First-principles data

| crystal | space group | method | result | measured |
|---|---|---|---|---|
| ScNi2B2C | I4/mmm | DFT-r2SCAN | magnetic moment per atom 0.00 μ_B/atom | - |
| LiPtRhO4 | P2/m, no. 10 | DFT-r2SCAN | shear modulus 37 GPa; modulus of elasticity 94 GPa | - |
| B4O3N2 | P31m, no. 157 | DFT-r2SCAN | magnetic moment per atom 0.00 μ_B/atom | - |
| Pr4Ga2O9 | P21/c | DFT-r2SCAN | volume 16.0 Å^3/atom | volume = 15.62 Å³/atom (295 K, diffraction) |
| ordered GeTe0.5Se0.5(10-14) surface | R3m, no. 160 | DFT-r2SCAN | surface energy σ 0.20 J/m^2 | - |
| Ca3BiI3 | P2_1/m, no. 11 | r2SCAN+rVV10 | ΔE_f -1.58 eV atom⁻¹ | - |
| Nb3Ru(621) surface | P4/mmm, no. 123 | DFT-r2SCAN | E_vac − E_F 3.81 eV | - |
| CsPd2Sb2 | C2/m | DFT-r2SCAN | magnetic moment per atom 0.00 μ_B/atom | - |